Calculated properties

Compound  Space group  System  Functional  Remark  Result  measured
GeSb2Te4  R3m  sheet, 2 layers  r²SCAN  doubtful: the gap is so narrow that the bands may be crossed or inverted  calculated lowest direct bandgap 0.104 eV  -
rhombohedral AlInO<sub>3</sub>  R3c, rhombohedral  -  SevenNet-l3i5 (machine-learned potential)  -  polycrystalline transverse sound velocity 3.924 km s⁻¹; Debye temperature from elastic wave velocities 592.5 K  -
spinel CdIn2O4  Fd-3m  -  SevenNet-0+D3(BJ) (machine-learned potential)  -  V/N 14.2 Å³ per atom  volume = 13.75 Å³/atom (diffraction)
wurtzite AlAs  P63mc  (10-10) surface, 13.9 Å film  r²SCAN  -  ionisation energy 5.58 eV  AlAs (F-43m): ionisation energy = 6 eV
CdZn2In2O6  R3m  Au substituting for Zn (site 1 of 2), 1 in 8  GGA-PBE  -  cell length a 3.518 Å; c 43.56 Å; mean dopant–neighbour distance over the 4 closest atoms 2.230 Å; change in average atomic volume 1.204 %  -
B1 sodium fluoride  -  neutral vacant sodium site, 32-site supercell, μ_F at the F-rich limit  LDA  doubtful: it includes the strain energy of another functional's geometry  ΔE<sub>f</sub> 0.86 eV  -
zinc-blende GaN  F-43m  (110) surface, 6.4 Å film  r²SCAN  -  average nearest-neighbor distance 1.882 Å; film thickness measured between the outermost atomic centers 4.814 Å; closest atom–atom distance 1.842 Å  -
rhombohedral AgAl(11-20) surface  R-3m, rhombohedral  13.3 Å thick  GGA-PBEsol  -  electronic DOS in a window of about ±0.2 eV centered on the Fermi energy 0.401 states/eV per atom  -
monoclinic Mo<sub>6</sub>C<sub>5</sub>(110) surface  C2/m, monoclinic  13.3 Å thick  GGA-PBE  -  average nearest-neighbor distance 2.050 Å; film thickness measured between the outermost atomic centers 12.07 Å; closest atom–atom distance 1.960 Å  -
rhombohedral AlIn<sub>2</sub>GaO<sub>6</sub>  R3, rhombohedral  -  GGA-PBEsol  -  maximum zone-centre vibrational frequency of the computational cell 645.8 1/cm; ΔH<sub>mix</sub> relative to In<sub>3</sub>GaO<sub>6</sub> (R3) and Al<sub>3</sub>GaO<sub>6</sub> (R3) 46.66 meV atom⁻¹  -
InGaSeTe  -  neutral vacant gallium site in a sheet, 36-atom supercell, referenced to the pure elements  GGA-PBEsol  -  ΔE<sub>f</sub> 1.22 eV  -
HfTi3  -  (0001) film, about 9 Å thick  LDA  -  work function Φ 4.59 eV  -
monoclinic SnPtS<sub>2</sub>Se<sub>2</sub>  Pm, monoclinic  2D sheet, 3-layer-thick film  LDA  -  hole eff. mass (directional harmonic avg.) 0.649 m0  -
triclinic HfTiZr<sub>2</sub>O<sub>8</sub>  P-1, triclinic  -  GGA-PBE  -  ρ<sub>calc</sub> 6.024 g/cc; average nearest-neighbor distance 2.028 Å; cell length a 4.833 Å; b 5.764 Å; c 5.766 Å; avg. distance from Hf to its 6 NNs 2.091 Å  -
CoNi  R-3m  (10-10) surface, 3.5 Å film  AM05  -  electronic DOS in a window of about ±0.2 eV centered on the Fermi energy 1.457 states/eV per atom; degree of spin polarisation around E<sub>F</sub> -77.64 %; largest single-site spin moment (m<sub>max</sub>) 1.866 Bohr magnetons  -
cotunnite HfO2  Pnma  (001) surface, 13.0 Å film  r²SCAN  -  conduction band minimum below the vacuum level 3.85 eV  HfO2 (phase not stated): electron affinity = 2.7 eV